Calculated properties

SevenNet-l3i5 (machine-learned potential) gives ordered AlP0.8As0.2 [R3m] a single-crystal elastic constant C44 of 34.00 GPa, a Hill-averaged Poisson ratio of 0.295, an estimated Vickers hardness (empirical correlation) of 5.940 GPa, a polycrystalline longitudinal elastic wave velocity v_l of 7.206 km/s, a polycrystalline transverse sound velocity of 3.886 km/s and a Debye temperature derived from elastic moduli of 466.1 K.

PBEsol gives CuInSe2 [P3m1] (remark: doubtful) a single-crystal elastic constant C44 of 12.75 GPa, a Hill-averaged Poisson ratio of 0.372, a polycrystalline longitudinal elastic wave velocity v_l of 3.799 km/s, a polycrystalline transverse sound velocity of 1.716 km/s and a Debye temperature derived from elastic moduli of 199.9 K. As measured, CuInSe2 (I-42d) has a Poisson's ratio of 0.35 (polycrystal, 295 K, from pulse-echo speeds of sound). As measured, CuInSe2 (chalcopyrite, I-42d) has a Debye temperature of 221.9 K. As measured, CuInSe2 (diamond-like, I-42d) has a longitudinal speed of sound of 3.77 km/s (literature experiment) and a transverse speed of sound of 2.1 km/s (literature experiment).